| formula | symmetry | method | result | observed |
|---|---|---|---|---|
| Li₅Sc₄WIr₄AuSn₅ | I4̄, no. 82 | r2SCANh | electronic permittivity 16.24; lowest optical vibration at Γ 82 cm⁻¹; highest vibration at Γ, with the longitudinal shift 406 cm⁻¹ | - |
| Bi₃As₅O₁₂ | P1, no. 1 | r²SCAN | electronic permittivity 4.59 | - |
| Al₂TiO₅ | C2/c, no. 15 | r²SCAN | electronic permittivity 4.30; lowest optical vibration at Γ 89 cm⁻¹; highest vibration at Γ, with the longitudinal shift 918 cm⁻¹; lowest polar vibration 89 cm⁻¹; static birefringence 5.02 | - |
| GeO₂ | Pn3̄m, no. 224 | B3LYP | electronic permittivity 3.64; lowest optical vibration at Γ 125 cm⁻¹; highest vibration at Γ, with the longitudinal shift 1010 cm⁻¹ | GeO2 (P42/mnm): electronic permittivity 4.4 (along c) |
| α-NaAlO₂ | - | r²SCAN | electronic permittivity 2.78; lowest optical vibration at Γ 210 cm⁻¹; highest vibration at Γ, with the longitudinal shift 826 cm⁻¹ | - |
| Ag₃In₂AlO₆ | C2/m, no. 12 | r²SCAN | electronic permittivity 5.18; lowest optical vibration at Γ 65 cm⁻¹; highest vibration at Γ, with the longitudinal shift 684 cm⁻¹; mean frequency of the polar vibrations 379 cm⁻¹ | - |
| RbSc2TaO6 | R-3 | PBE0 | electronic permittivity 2.97; lowest optical vibration at Γ 44 cm⁻¹; highest vibration at Γ, with the longitudinal shift 723 cm⁻¹ | - |
| La₂TiNbO₃N₃ | R3, no. 146 | r²SCAN | electronic permittivity 8.61; lowest optical vibration at Γ -45 cm⁻¹; highest vibration at Γ, with the longitudinal shift 928 cm⁻¹ | - |
| ordered Cd₀.₅Zn₀.₅SiAs₂ | I4̄, no. 82 | r2SCANh | electronic permittivity 10.41; lowest optical vibration at Γ 65 cm⁻¹; highest vibration at Γ, with the longitudinal shift 411 cm⁻¹ | - |
| Li₂I₃ | C2/m, no. 12 | r²SCAN | electronic permittivity 4.49 | - |
| K2Mg3Te4 | Pm | r²SCAN | electronic permittivity 4.59 | - |
| UWO6 | P1 | r2SCAN+U | electronic permittivity 5.94; lowest optical vibration 35 cm⁻¹; highest vibration at Γ, with the longitudinal shift 994 cm⁻¹; largest principal Born charge of W 11.34 e; largest principal refractive index 2.50 | - |
| paraelectric LiNbO3 | R-3c | HSE06 | electronic permittivity 5.19; lowest optical vibration at Γ -224 cm⁻¹; highest vibration at Γ, with the longitudinal shift 907 cm⁻¹ | LiNbO3 (R3c): electronic permittivity 4.5 (single crystal, at 1060 nm, square of refractive index at 1.06 um) |
| Mg₂Ga₂(CN₂)₅ | P1̄, no. 2 | r2SCANh | electronic permittivity 3.63; lowest optical vibration at Γ 119 cm⁻¹; highest vibration at Γ, with the longitudinal shift 2316 cm⁻¹ | - |
| Lu₂MgAu₂Se₅ | P3m1, no. 156 | HSEsol | electronic permittivity 5.52; lowest optical vibration at Γ 8 cm⁻¹; highest vibration at Γ, with the longitudinal shift 323 cm⁻¹ | - |
| Sr₄CrTiV₂O₁₂ | Cmmm, no. 65 | HSE06, on the structure from r2SCAN+U | electronic permittivity 5.86 | - |
| Na₁₀Cu₅Ti₄SnO₂₀ | C2/m, no. 12 | HSE06, on the structure from r2SCAN+U | electronic permittivity 3.94 | - |
| La₄Sc₃AlO₁₂ | P1̄, no. 2 | r²SCAN | electronic permittivity 4.58; lowest optical vibration at Γ 89 cm⁻¹; highest vibration at Γ, with the longitudinal shift 708 cm⁻¹; mean frequency of the polar vibrations 163 cm⁻¹ | - |
| CuTiNbO₅ | P2₁, no. 4 | HSE06 | electronic permittivity 4.42; lowest optical vibration at Γ 65 cm⁻¹; highest vibration at Γ, with the longitudinal shift 997 cm⁻¹ | - |
| LuHgF5 | C2/c | PBE0 | electronic permittivity 2.20; lowest optical vibration at Γ 38 cm⁻¹; highest vibration at Γ, with the longitudinal shift 586 cm⁻¹ | - |
| SiO₂ | R32, no. 155 | r²SCAN | electronic permittivity 2.05; lowest optical vibration at Γ 47 cm⁻¹; highest vibration at Γ, with the longitudinal shift 1247 cm⁻¹; mean frequency of the polar vibrations 531 cm⁻¹ | SiO2 (amorphous): electronic permittivity 2.15 (high-frequency dielectric constant) |
| PrNdW₂N₆ | R3, no. 146 | r2SCANh | electronic permittivity 10.43; lowest optical vibration at Γ 98 cm⁻¹; highest vibration at Γ, with the longitudinal shift 1008 cm⁻¹ | - |
| CaNb2O6 | P-3 | r2SCAN+U | electronic permittivity 4.16; lowest optical vibration at Γ 129 cm⁻¹; highest vibration at Γ, with the longitudinal shift 799 cm⁻¹; static birefringence 2.24; lowest polar vibration 187 cm⁻¹ | - |
| CsCN3 | P-1 | HSE06 | electronic permittivity 2.24; lowest optical vibration at Γ 27 cm⁻¹; highest vibration at Γ, with the longitudinal shift 2244 cm⁻¹ | - |
| N-Nb₂O₅ | C2/m, no. 12 | HSE06 | electronic permittivity 4.47; lowest optical vibration at Γ -134 cm⁻¹; highest vibration at Γ, with the longitudinal shift 1045 cm⁻¹ | - |
| BeSiP₂ | Pna2₁, no. 33 | r²SCAN | electronic permittivity 8.77; lowest optical vibration at Γ 84 cm⁻¹; highest vibration at Γ, with the longitudinal shift 614 cm⁻¹; mean frequency of the polar vibrations 473 cm⁻¹ | - |
| NpWO6 | Pc | HSE06, on the structure from r2SCAN+U | electronic permittivity 4.58 | - |
| HgTi₂O₅ | P1̄, no. 2 | r2SCANh | electronic permittivity 3.42; lowest optical vibration at Γ 29 cm⁻¹; highest vibration at Γ, with the longitudinal shift 983 cm⁻¹ | - |
| Bi₄As₄O₁₁S | P1, no. 1 | r²SCAN | electronic permittivity 5.37 | - |
| HfP₂O₆ | Pa3̄, no. 205 | r²SCAN | electronic permittivity 2.97; lowest optical vibration at Γ 35 cm⁻¹; highest vibration at Γ, with the longitudinal shift 1254 cm⁻¹ | - |
| chalcopyrite CdSiAs2 | I-42d | r²SCAN | electronic permittivity 11.38; lowest optical vibration at Γ 51 cm⁻¹; highest vibration at Γ, with the longitudinal shift 400 cm⁻¹; largest principal static permittivity 14.1 | electronic permittivity 11.6 (in the basal plane) |
| LiMgTiNbO6 | R3 | r2SCANh | electronic permittivity 4.11; lowest optical vibration at Γ 194 cm⁻¹; highest vibration at Γ, with the longitudinal shift 841 cm⁻¹ | - |